Calculated properties

- InGa5Te3Se3 in Cm, +1% uniaxial strain parallel to [010]: r2SCAN+D3(BJ) (remark: without LO-TO splitting) highest optical phonon frequency at Γ 292 1/cm
- AuAgCu2 in P4/mmm: HISS (remark: without LO-TO splitting) highest optical phonon frequency at Γ 193 1/cm
- K2Al2Se3Te in C2: GGA-PBEsol (remark: without LO-TO splitting) highest optical phonon frequency at Γ 372 1/cm
- CdGeAsSb in Cc: GGA-PBEsol (remark: without LO-TO splitting) highest optical phonon frequency at Γ 251 1/cm
- BaZnOTe in P63mc: PET-OMAD-S (machine-learned potential) (remark: without LO-TO splitting) highest optical phonon frequency at Γ 545 1/cm
- Ba4PoTe3 in Pm-3m, +2.4% equibiaxial strain in (001): r²SCAN (remark: without LO-TO splitting) highest optical phonon frequency at Γ 100 1/cm
- barium dicarbide in C2/m, at the lattice parameters of CaC2: GGA-PBEsol (remark: doubtful: a control may not isolate what it is meant to, or may not be quite as described; without LO-TO splitting) highest optical phonon frequency at Γ 1937 1/cm [measured: unstrained BaC2 (I4/mmm): highest zone-centre phonon 1832 cm⁻¹ (powder)]
- post-perovskite magnesium metagermanate in Cmcm, +2% biaxial strain parallel to (010), zero out-of-plane strain: GGA-PBEsol (remark: without LO-TO splitting) highest optical phonon frequency at Γ 683 1/cm [measured: unstrained MgGeO3 (R-3): highest zone-centre phonon 719 cm⁻¹ (powder, 293 K, Raman spectroscopy)]
- TaIr in P4/mmm, +1.5% [100] uniaxial strain, lateral dimensions fixed: PET-OMAD-S (machine-learned potential) (remark: without LO-TO splitting) highest optical phonon frequency at Γ 178 1/cm
- Ca2AuO2I in R-3m: r²SCAN (remark: without LO-TO splitting) highest optical phonon frequency at Γ 598 1/cm
- BaIn2AgZn in I4mm: SevenNet-l3i5 (machine-learned potential) (remark: without LO-TO splitting) highest optical phonon frequency at Γ 158 1/cm
- Ag2HgBr2I2 in P1: GGA-PBEsol (remark: without LO-TO splitting) highest optical phonon frequency at Γ 147 1/cm
- Al2NP in P3m1, at a pressure of 3 GPa: GGA-PBEsol (remark: without LO-TO splitting) highest optical phonon frequency at Γ 738 1/cm
- RuCu8 in I4/mmm, at 9 GPa: PET-MAD-S 1.6 (machine-learned potential) (remark: without LO-TO splitting) highest optical phonon frequency at Γ 257 1/cm
- Sr2CdAsSb in Cmc21, +1.5% equibiaxial strain in (010): GGA-PBEsol (remark: without LO-TO splitting) highest optical phonon frequency at Γ 162 1/cm
- Sr2PtZnN in P4/mmm: MACE-MPA-0 (machine-learned potential) (remark: without LO-TO splitting) highest optical phonon frequency at Γ 638 1/cm